| Formula | Symmetry | Case | measured | Method | Theoretical energy gap [eV] |
|---|---|---|---|---|---|
| RbCdF3 | I4/mcm | - | - | r²SCAN+rVV10 | 3.98 |
| MgHfO3 | R-3 | - | - | r²SCAN0 | 7.93 |
| tetragonal GaRh2USi | P4/nmm | - | - | r2SCAN | 0.00 |
| Rb3Pt2Sc3S10 | Cm | start: r²SCAN | - | GW (G0W0@r²SCAN) | 2.69 |
| ordered K<sub>2</sub>Mg<sub>0.5</sub>Zn<sub>0.5</sub>Sn | C2/m | - | - | r2SCAN | 0.39 |
| NaBaN | P4/nmm | - | - | HSE06 | 0.61 |
| Cs<sub>7</sub>Ni<sub>2</sub>F<sub>11</sub> | I4/mmm | - | - | r²SCAN+U | 4.84 |
| zinc metavanadate | I4<sub>1</sub>22 | no spin | ZnV2O6 (C2/m): band gap = 2.09 eV (powder, diffuse reflectance) | r²SCAN+U | 3.33 |
| Li<sub>2</sub>SnS<sub>3</sub> | C2/m | - | Li2SnS3 (C2/c): band gap = 2.38 eV | HSEsol | 2.37 |
| Tl<sub>3</sub>PS<sub>3</sub> | R3m | - | - | HSE06 | 1.16 |
| vanadium diarsenide | Immm | - | - | r²SCAN+rVV10 | 0.00 |
| Cs<sub>4</sub>Pd<sub>2</sub>Sn<sub>9</sub> | I4 | - | - | PBE | 0.65 |
| Cu<sub>3</sub>Hg<sub>2</sub>S<sub>2</sub>Cl<sub>3</sub> | C2/m | - | - | HSE06 | 1.91 |
| Sc<sub>3</sub>Nb<sub>2</sub>N<sub>6</sub> | C2/m | - | - | r2SCAN | 0.00 |
| RbNaPa2Se6 | P-31m | - | - | r²SCAN+rVV10 | 1.92 |
| ordered K<sub>1.5</sub>Li<sub>0.5</sub>CrO<sub>4</sub> | P-3m1 | - | - | HSE06 | 4.39 |